Within DFT-r2SCAN, Cs2LiScCl6 [R-3m, no. 166] is found to have a formation energy of -2.38 eV per atom.
Within GFN1-xTB (tight binding), In5BN6 [Cm, no. 8] is found to have a lowest Γ-point phonon frequency excluding acoustic modes (imaginary reported as negative) of -513.7 cm^-1.
Within DFT (LDA), cubic BaZrO3 [Pm-3m, no. 221] (+0.8% [111] uniaxial strain) is found to have a lowest Γ-point phonon frequency excluding acoustic modes (imaginary reported as negative) of 97.83 cm^-1 and an ε∞ (isotropic average) of 4.931. Experimentally, unstrained BaZrO3 (Pm-3m) has an electronic permittivity of 4.
Within DFT-r2SCAN, ordered Ge0.5Sn0.5S0.5Se0.5 [R3m, no. 160] is found to have a theoretical band gap Eg of 0.51 eV.
WP2 [C2/m, no. 12] (-1.2% [001] uniaxial strain) was studied in SCAN, where its density of electronic states g(E) within roughly 0.2 eV on either side of the Fermi level equals 0.275 states/eV per atom.
CaMgCl4 [C2/m, no. 12] ([010] axis strained by +2%, remaining dimensions unchanged) was studied in r2SCAN0 (remark: doubtful: it includes the strain energy of another functional's geometry), where its energy relative to the unstrained structure equals -0.014 meV/atom.
Within MACE-MPA-0 (machine-learned potential), WRuCuAl [Pmmm, no. 47] is found to have an atomic volume of 14.3 Å³ per atom.
BaAg2SnS4 [I222, no. 23] (-0.5% equibiaxial strain in (001)) was studied in DFT (LDA), where its theoretical band gap Eg equals 0.28 eV. When unstrained BaAg2SnS4 (I222) is measured, the band gap is 1.77 eV (powder, UV-Vis-NIR diffuse reflectance).
Within r2SCAN+rVV10, akimotoite (MgSiO3) (+1% [0001] uniaxial strain) (remark: without LO-TO splitting) is found to have a highest phonon wavenumber at q = 0 (without LO–TO splitting) of 795 cm^-1. Experiment gives unstrained MgSiO3 (R-3) a highest zone-centre phonon of 802 cm⁻¹ (powder, 293 K, Raman spectroscopy).
Ge3N4 [P31c, no. 159] (-0.8% equibiaxial strain in (0001)) was studied in HSE06@PBE, where its theoretical band gap Eg equals 3.86 eV.
Within DFT-PBEsol, CoCuGeSi [Pm] (-0.8% uniaxial strain along [010]) is found to have a density of electronic states g(E) within roughly 0.2 eV on either side of the Fermi level of 0.352 states/eV per atom, an energy relative to the unstrained structure of 0.264 meV/atom and a tension-positive uniaxial stress of -0.855 GPa.
A two-dimensional (2D) nanosheet of ordered Hf0.5Ti0.5SeTe was studied in r2SCAN+rVV10, where its density of electronic states g(E) within roughly 0.2 eV on either side of the Fermi level equals 0.332 states/eV per atom.
Within DFT-PBEsol, CoMnO3 [R-3, no. 148] (+0.8% equibiaxial strain in (0001)) (remark: not the ground state) is found to have a magnetic moment of 1.18 Bohr magnetons per atom. In the lab, unstrained CoMnO3 (ilmenite, R-3) shows a saturation moment per atom of 0.14 μB (approximate, per formula unit).
ordered Ga0.5In0.5As0.5Sb0.5 [R3m, no. 160] was studied in PET-OMAD-S (machine-learned potential), where its incompressibility equals 47 GPa.
Within DFT-r2SCAN, ordered Ga0.5Al0.5N [P3m1, no. 156] (+1.5% equibiaxial strain in (0001)) is found to have a hole eff. mass (directional harmonic avg.) of 0.643 m_0.
Within PET-OMat-S (machine-learned potential), ordered Si0.5Ge0.25Sn0.25 [Cm, no. 8] (+5.4% shear deformation between [010] and [100]) is found to have an energy relative to the unstrained structure of 7.441 meV/atom and a shear stress component of 1.784 GPa.